Cd1 O2 Zn1 (#115) by LDA -> lowest optical phonon at the zone centre (negative if imaginary) 94.50 cm⁻¹
Ag2 Al1 Li1 (#225) by rSCAN -> volume 15.5 Å³ per atom [expt.: volume 15.74 Å³/atom (diffraction)]
Cl1 In2 P1 (#187), at 6 gigapascals by rev-vdW-DF2 -> volume 25.5 Å³ per atom
Sn4S5Se3 (P3m1) by LDA (remark: doubtful: it includes the strain energy of another functional's geometry) -> formation energy -0.48 eV per atom
ZnZr2 (I4/mmm) by LDA (remark: doubtful) -> mean Fermi velocity 3.656 10⁵ m/s
Bi2 Sc3 V3 (#38), at 1 gigapascals by PBE (remark: doubtful) -> calculated band gap 0.00 eV
Hf1 Se8 Sn3 (#47) by SevenNet-l3i5 (machine-learned potential) (remark: doubtful: it relaxed to a cell whose proportions differ from the given one's by over 8%) -> volume 26.9 Å³ per atom
Au1 Mn1 (#221) by LDA -> net magnetic moment 0.00 μB per atom
Bi2 K1 Li1 O6 (#155) by AM05 -> calculated smallest direct gap 0.287 eV
As3 Ga1 In2 (#44), sheared by +4.5% between the [001] and [100] axes by PET-OMat-S (machine-learned potential) -> energy relative to the unstrained cell 6.441 meV/atom, shear stress 1.672 GPa
Br2 Cd1, 2D form, fixed HgBr₂ cell by r2SCAN -> electron affinity 3.90 eV
N6 Ti3 V1 W2 (#38), at 6 gigapascals by PBE -> lattice constant a 5.320 Å, lattice constant b 2.866 Å, lattice constant c 14.88 Å, density 9.459 g/cm³, mean distance to the nearest neighbour 2.103 Å, shortest distance from N to its first shell of neighbours 2.084 Å
Ca1 O3 Ti1 (#221) by PBEsol -> volume 11.4 Å³ per atom [expt.: Ca1 O3 Ti1 (Pnma): volume 11.17 Å³/atom (diffraction)]
W (#229) by PBEsol -> bulk modulus 325 GPa [expt.: bulk modulus 300 GPa (single crystal, from single-crystal elastic constants)]
Si4 Ta1 Ti3 (#6) by PET-MAD-S 1.6 (machine-learned potential) (remark: without LO-TO splitting) -> highest zone-center phonon frequency 460 cm⁻¹
Na2 Nb1 O6 Ta1 (#225) by r2SCAN -> calculated smallest direct gap 2.373 eV
Au1 Ni3 O4 (#105) by r2SCAN -> largest spin moment on one atom 1.070 μB
Ni1 Si2 (#225), under uniaxial strain of -1.5% in the [110] direction by PBE -> lowest optical phonon at the zone centre (negative if imaginary) 293.5 cm⁻¹
Ca2RuO4 (Cmce), -0.75% uniaxial strain along [010] by PBEsol -> longest distance from O to its first shell of neighbours 2.252 Å, mean transverse strain 0.275 %
Co3 Ge2 Ru1 Si2 (#8), -3% biaxial strain in (001), no Poisson relaxation by PBE -> density of states within about 0.2 eV of the Fermi level 0.561 states/eV per atom, energy relative to the unstrained cell 30.57 meV/atom, mean in-plane stress, positive in tension -13.54 GPa
hcp Ag (#194) by r2SCAN+rVV10 -> volume 17.1 Å³ per atom [expt.: volume 17.81 Å³/atom (diffraction)]
Al1 Nb1 O4 (#60), biaxial ε∥ = -2.4%, (001) plane by PBEsol -> lowest optical phonon at the zone centre (negative if imaginary) 96.50 cm⁻¹, mean electronic relative permittivity 5.517, long-wavelength refractive index (mean over directions) 2.349
C1 Hf1 N1 Zr1 (#8), biaxial ε∥ = +2%, (010) plane by r2SCAN -> lattice constant a 11.03 Å, lattice constant b 3.230 Å, lattice constant c 5.762 Å, density 9.713 g/cm³, mean distance to the nearest neighbour 2.304 Å, shortest distance from Zr to its first shell of neighbours 2.302 Å
Ge2 Nb1 Si2 Ti1 (#22) by PET-MAD-S 1.6 (machine-learned potential) -> volume 15.1 Å³ per atom
Hf3Nb3C4 (P3m1), at 7.5 GPa by r2SCAN -> change in volume -3.871 %
ScNbCS (R3m), -2.4% uniaxial strain along [0001], other dimensions held by PBEsol -> density of states within about 0.2 eV of the Fermi level 0.299 states/eV per atom, mean Fermi velocity 3.527 10⁵ m/s, energy relative to the unstrained cell 8.093 meV/atom, uniaxial stress, positive in tension -7.120 GPa
S8 V1 W3 (#187), biaxial ε∥ = -2.25%, (0001) plane by LDA -> density of states within about 0.4 eV of the Fermi level 0.211 states/eV per atom, largest spin moment on one atom 0.003 μB
Li1 Nb1 O3 (#14), under uniaxial strain of -3% in the [010] direction by PBEsol -> volume 11.9 Å³ per atom [expt.: unstrained Li1 Nb1 O3 (R3c): volume 10.62 Å³/atom (diffraction)]
Bi1 O3 Ru1 (#160) by r2SCAN -> volume 13.1 Å³ per atom
Cd2 O4 Sn1 Zn1 (#38), at 6 gigapascals by PBE+D3(BJ) -> lattice constant a 4.338 Å, lattice constant b 6.920 Å, lattice constant c 6.962 Å, density 7.515 g/cm³, mean distance to the nearest neighbour 2.144 Å
Al1 Au2 Ga1 Se2 Te2, 2D form by PBEsol -> calculated smallest direct gap 0.584 eV
Pb2ZrHfO6 (Fm-3m), on the lattice of Pb2ZrTiO6 by HSE06 -> calculated band gap 3.48 eV